Calculated properties

## RhIrSrB2 (I-4m2)
DFT (PBEsol) results
remark: without LO-TO splitting
highest zone-center phonon: 572 cm-1

## Sc3PdGa5 (P-62m)
PET-OMat-S (machine-learned potential) results
remark: without LO-TO splitting
highest zone-center phonon: 233 cm-1

## Ag2Sb (Fm-3m)
SevenNet-l3i5 (machine-learned potential) results
remark: without LO-TO splitting
highest zone-center phonon: 97 cm-1

## In5PAs4 (I-4m2), +2.4% biaxial strain in the (001) plane, other dimensions held
SevenNet-l3i5+D3(BJ) (machine-learned potential) results
remark: without LO-TO splitting
highest zone-center phonon: 306 cm-1

## YVSe4 (I41/amd)
DFT (PBEsol) results
remark: without LO-TO splitting
highest zone-center phonon: 394 cm-1

## TiSrP2O8 (C2/m)
DFT (PBEsol) results
remark: without LO-TO splitting
highest zone-center phonon: 1170 cm-1

## Na2TlNbO4 (I-42m)
r²SCAN+D3(BJ) results
remark: without LO-TO splitting
highest zone-center phonon: 809 cm-1

## Pt3Ti2 (C2/m)
SevenNet-l3i5 (machine-learned potential) results
remark: without LO-TO splitting
highest zone-center phonon: 220 cm-1

## CsNaPH (P3m1), at 3 GPa
r2SCAN meta-GGA results
remark: without LO-TO splitting
highest zone-center phonon: 2266 cm-1

## Cu2Mg2Ba (I4/mmm), +0.75% uniaxial strain along [001]
DFT (PBEsol) results
remark: without LO-TO splitting
highest zone-center phonon: 250 cm-1

## AuTa (Pmma)
DFT (PBEsol) results
remark: without LO-TO splitting
highest zone-center phonon: 166 cm-1

## Ga4MgO7 (C2/c), at 6 GPa
DFT (PBEsol) results
remark: without LO-TO splitting
highest zone-center phonon: 802 cm-1

## lithium tetraselenophosphate (P-43m)
DFT (PBEsol) results
remark: without LO-TO splitting
highest zone-center phonon: 462 cm-1

## BaRhGa (P4/nmm), on the lattice of SrRhGa
r2SCAN meta-GGA results
remark: without LO-TO splitting
highest zone-center phonon: 235 cm-1

## Al6PAs5 (C222)
PET-OMAD-S (machine-learned potential) results
remark: without LO-TO splitting
highest zone-center phonon: 410 cm-1

## PbSiCSn (P3m1)
HISS results
remark: without LO-TO splitting
highest zone-center phonon: 842 cm-1

## CoLaP (I41md)
HSE06 hybrid DFT results
remark: without LO-TO splitting
highest zone-center phonon: 307 cm-1

## Sc2S3 (R-3c), +1.6% biaxial strain in the (11-20) plane
DFT (PBEsol) results
remark: without LO-TO splitting
highest zone-center phonon: 337 cm-1

## Sn2Se3Te (P-6m2)
r²SCAN+rVV10 results
remark: without LO-TO splitting
highest zone-center phonon: 200 cm-1

## magnesia (P42/mnm)
DFT (PBEsol) results
remark: without LO-TO splitting
highest zone-center phonon: 608 cm-1
experiment: MgO (rocksalt, Fm-3m): highest zone-centre phonon 396 cm⁻¹ (single crystal, 300 K, infrared spectroscopic ellipsometry)

## arsenic(III) fluoride (Ama2)
rVV10 results
remark: without LO-TO splitting
highest zone-center phonon: 624 cm-1

## RhSn2 (Fm-3m), -2% biaxial strain in the (001) plane
DFT (PBEsol) results
remark: without LO-TO splitting
highest zone-center phonon: 173 cm-1

## Mg3CdSeTe3 (Amm2)
PET-OMat-S+D3(BJ) (machine-learned potential) results
remark: without LO-TO splitting
highest zone-center phonon: 289 cm-1

## AuAgCl6 (R-3), -1.5% biaxial strain in the (0001) plane
DFT (PBEsol) results
remark: without LO-TO splitting
highest zone-center phonon: 308 cm-1

## Zn2TiSi (P4/mmm), -1% biaxial strain in the (001) plane
HSE06 hybrid DFT results
remark: without LO-TO splitting
highest zone-center phonon: 348 cm-1

## CrTi2 (Cmcm), -2.4% uniaxial strain along [010]
r2SCAN meta-GGA results
remark: without LO-TO splitting
highest zone-center phonon: 288 cm-1

## YKO2 (P63/mmc)
DFT-LDA results
remark: without LO-TO splitting
highest zone-center phonon: 520 cm-1

## ScSr2O3H (I4mm), on the lattice of Sr2AlO3H
DFT (PBEsol) results
remark: without LO-TO splitting
highest zone-center phonon: 1109 cm-1

## InAg5F8 (C2/m)
DFT (PBEsol) results
remark: without LO-TO splitting
highest zone-center phonon: 447 cm-1

## Sn3S3Se2Te (P3m1), on the lattice of Zr3S3Se2Te
r²SCAN+rVV10 results
remark: without LO-TO splitting
highest zone-center phonon: 336 cm-1

## titanium ditelluride (P63mc), +1.5% biaxial strain in the (0001) plane
rVV10 results
remark: without LO-TO splitting
highest zone-center phonon: 250 cm-1

## SnCa6S8 (Fm-3m)
r2SCAN meta-GGA results
remark: without LO-TO splitting
highest zone-center phonon: 286 cm-1